Calculated properties

compound & symmetry & functional & theoretical E_gap [eV] & measured \\
\hline
H7Si2Sr2 & P-3, No. 147 & DD-RSH-CAM with spin-orbit coupling & 2.0 & - \\
rock-salt magnesium monosulfide & - & HSE06 hybrid DFT & 3.8 & - \\
AsCaNi & I4_1md, No. 109 & HSE06 hybrid DFT & 0.0 & - \\
O5Sr2W & P2_1/c, No. 14 & HSE06 hybrid DFT & 4.0 & O5Sr2W (Pna21): band gap = 4.0 eV (powder, UV-vis diffuse reflectance) \\
Cu8O9Pd & C2/c, No. 15 & HSE06 hybrid DFT & 2.8 & - \\
AsB3O6 & P2_13, No. 198 & HSE06 hybrid DFT & 6.8 & - \\
Co6Lu5Ni5 & R-3m, No. 166 & r2SCAN meta-GGA & 0.0 & - \\
BeB144O23 & Cm & HSE06 hybrid DFT & 1.6 & - \\